Computed values

Q: What does MACE-MPA-0 (machine-learned potential) give for Sn substituting for Zr in TiZrCN (R3m) (1 in 7)?
A: The substitution energy is 5.1 eV.

Task: estimate the SevenNet-l3i5+D3(BJ) (machine-learned potential) result for a sodium tetrathiostannate(0 0 1) slab (P-421c) (10.5 Å film).
Answer: surface energy γ 0.5 J m-2

Task: estimate the PBE+D3 result for a (11-20)-cut slab of ordered Cd0.25Zn0.75S (about 8 Å thick (on the ordered crystal's own axes)).
Answer: electron affinity (EA) 3.9 eV

Task: estimate the r2SCAN meta-GGA result for a neutral C antisite on the Hf site in Hf2W2C3 (R-3m) (28-atom cell).
Answer: density of electronic states g(E) within roughly 0.4 eV on either side of the Fermi level 0.333 states/eV per atom

Q: What does PET-OMAD-S (machine-learned potential) give for BAl2InSb2As2 (Amm2)?
A: The ΔE_f is 0.1 eV/atom.

Task: estimate the r2SCAN meta-GGA result for the (10-10) surface of TaNbC2 (R-3m) (4.5 Å film).
Answer: workfunction 4.4 eV

Task: estimate the DFT (PBEsol) result for the (11-20) surface of HfSiC2 (R3m) (6.6 Å film).
Answer: electron affinity (EA) 3.0 eV

Q: What does DFT (PBEsol) give for ordered Ga0.75Al0.25Sb0.25P0.25As0.5 (Pm)?
A: The average nearest-neighbor distance around P (CN = 4) is 2.398 angstrom and the average nearest-neighbor distance around Sb (CN = 4) is 2.595 angstrom.

Task: estimate the DFT (PBEsol) result for a 2D sheet of hafnium disulfide (P63/mmc) (1 layer).
Answer: electron affinity (EA) 6.1 eV

Q: What does SCAN give for a KYS2(11-20) slab (R-3m) (6.1 Å film) (remark: doubtful: it includes the strain energy of another functional's geometry)?
A: The surface energy γ is 0.9 J m-2.

Q: What does rev-vdW-DF2 give for a 2D sheet of carbon (R-3m) (2 layers) (remark: doubtful)?
A: The workfunction is 4.4 eV.
Measurements on C (graphene, P63/mmc) find a work function of 4.5 eV (monolayer, UPS).

Q: What does DFT (PBEsol) give for the (100) surface of Cd2Hg3SeTe4 (Imm2) (6.8 Å film)?
A: The surface energy γ is 0.2 J m-2.